First-principles data

Q: What does MACE-MPA-0 (machine-learned potential) give for the niobium oxide NbO (P-6m2, hexagonal)?
A: The volume is 11.2 Å³ per atom.
Experimentally, NbO (Pm-3m) has a volume of 12.44 Å³/atom (diffraction).

Q: What does r²SCAN give for the Sr-Pd compound SrPd7 (Fm-3m, cubic)?
A: The volume is 16.4 Å³ per atom.

Q: What does HISS give for Ti3Ir2ZnGa2Al (Amm2, orthorhombic)?
A: The volume is 14.8 Å³ per atom.

Q: What does MACE-MPA-0 (machine-learned potential) give for the Ta-Co-Al compound Ta2CoAl3 (R-3m, rhombohedral)?
A: The volume is 14.8 Å³ per atom.

Q: What does HSE06 give for zinc-blende ZnS (F-43m, cubic) (ε_biax = +0.8% in the (110) plane)?
A: The volume is 20.1 Å³ per atom.
In the lab, unstrained ZnS (F-43m) shows a volume of 19.84 Å³/atom (diffraction).

Q: What does LDA give for PtTiNb2S8 (P3m1) (+2.4% biaxial strain in the (0001) plane)?
A: The volume is 18.3 Å³ per atom.

Q: What does r²SCAN give for ordered Rb0.5K0.5O (C2/c, monoclinic)?
A: The volume is 20.5 Å³ per atom.

Task: estimate the HISS+SOC result for eta-AuSn4 (Ccce, orthorhombic) (ε_biax = +1.6% in the (010) plane).
Answer: volume 25.4 Å³ per atom
When unstrained AuSn4 (Aea2) is measured, the volume is 24.84 Å³/atom (diffraction).

Q: What does PET-OMat-S (machine-learned potential) give for Au2AsPO8 (C2, monoclinic) (+2.4% [010] uniaxial strain) (remark: doubtful: it relaxed to a cell whose proportions differ from the given one's by over 8%)?
A: The volume is 16.1 Å³ per atom.

Task: estimate the PBEsol result for scheelite-type BaMoO4.
Answer: volume 16.3 Å³ per atom
In the lab, it shows a volume of 16.67 Å³/atom (298 K, diffraction).

Task: estimate the PBEsol result for Mg2V2O7 (P-1) (+0.8% uniaxial strain along [100]).
Answer: volume 12.1 Å³ per atom
As measured, unstrained Mg2V2O7 (P-1) has a volume of 12.13 Å³/atom (diffraction).

Q: What does r2SCAN+rVV10 give for Mn3WB8 (Fmmm)?
A: The volume is 8.4 Å³ per atom.

Q: What does r²SCAN give for rock-salt HfN (Fm-3m, cubic) (ε_biax = -1% in the (111) plane)?
A: The volume is 11.5 Å³ per atom.
Experimentally, unstrained HfN (Fm-3m) has a volume of 11.53 Å³/atom (diffraction).

Task: estimate the r²SCAN result for ScAlN2 (P4/mmm) (+0.8% biaxial strain in the (001) plane).
Answer: volume 10.2 Å³ per atom

Q: What does PBEsol give for Ra3Sr3SO5 (Cm, monoclinic)?
A: The volume is 21.8 Å³ per atom.

Task: estimate the PBEsol result for the palladium germanide PdGe (P2_13, cubic) (pressure: 10 GPa).
Answer: volume 14.5 Å³ per atom
Experimentally, PdGe (Pnma) at ambient pressure has a volume of 15.75 Å³/atom (diffraction).

Q: What does r2SCAN+D3(BJ)+SOC give for the tin tantalum carbide Sn3TaC (Pm-3m, cubic)?
A: The volume is 19.4 Å³ per atom.

Q: What does PBEsol give for ordered CuIn0.5Ga0.5Se0.5Te1.5 (P1, triclinic) (pressure: 6 GPa)?
A: The volume is 24.5 Å³ per atom.

Q: What does PBEsol give for the cobalt bismuth sulfide CoBiS (Pmn2_1, orthorhombic)?
A: The volume is 17.6 Å³ per atom.

Q: What does r2SCAN+D3(BJ) give for BaLaTe2 (R-3m) (-1% biaxial strain in the (0001) plane)?
A: The volume is 37.3 Å³ per atom.

Task: estimate the PBEsol result for ordered In0.25Al0.75As (P-43m, cubic) (+0.8% [001] uniaxial strain).
Answer: volume 24.2 Å³ per atom

Task: estimate the r²SCAN result for Cd3Sn2SeTe4 (I4mm).
Answer: volume 28.8 Å³ per atom

Task: estimate the MACE-MPA-0 (machine-learned potential) result for ordered Al0.5In0.5O (I4mm, tetragonal) (-2% [110] uniaxial strain).
Answer: volume 15.3 Å³ per atom

Q: What does PBEsol give for ordered Ga0.75Al0.25Sb (Amm2, orthorhombic) (+2.4% [001] uniaxial strain)?
A: The volume is 28.9 Å³ per atom.